First-principles data

Formula	Symmetry	System	measured	Functional	Remark	Mean atomic volume [Å3/atom]
tetragonal Pt₅Pd₂Zn	No. 139	(100) plane strained biaxially by -2.4%	-	PET-OMAD-S (machine-learned potential)	-	14.4
tetragonal RhNiCu₃Al₅	No. 99	-	-	PBEsol	-	12.7
Ti2Cr2N3	I4/mmm	-	-	PBEsol	-	9.4
triclinic IBrCl₂	No. 2	-	-	r2SCAN+D4	-	32.1
Mg4Nb4FeRu3Ni4	P-43m	-	-	PBEsol	-	14.2
tetragonal TaCoGe	No. 131	-	-	PBEsol	-	15.5
orthorhombic Hf₃GeO	No. 63	uniaxial strain ∥ [100]: -2.4%	-	PET-OMAD-S (machine-learned potential)	-	15.6
orthorhombic ordered Ba₀.₂₅Sr₀.₅Ca₀.₂₅S	No. 65	(001) plane strained biaxially by -1%	-	PBEsol	-	26.5
tetragonal Zr₅Zn₄Al	No. 123	-	-	WC	doubtful: it relaxed to a cell whose proportions differ from the given one's by over 8%	18.0
orthorhombic La₃Cu	No. 44	-	-	PBEsol	-	28.2
trigonal RbNiO₆I	No. 149	pressure: 1.5 GPa	-	PET-OMat-S (machine-learned potential)	-	15.4
Ca4Ni4Al	C2/m	+0.75% biaxial strain in the (010) plane	-	PBEsol	-	20.0
PtAuO2	P2/m	-	-	SevenNet-0 (machine-learned potential)	-	14.6
cubic Al	No. 223	-	Al (Fm-3m): volume 16.60 Å³/atom (diffraction)	r2SCAN	-	16.4
monoclinic ordered Ba₀.₂₅Sr₀.₇₅PtTe	No. 12	-	-	r2SCAN	-	27.2
trigonal MgPbZn₄Te₆	No. 156	-	-	PBEsol	-	31.1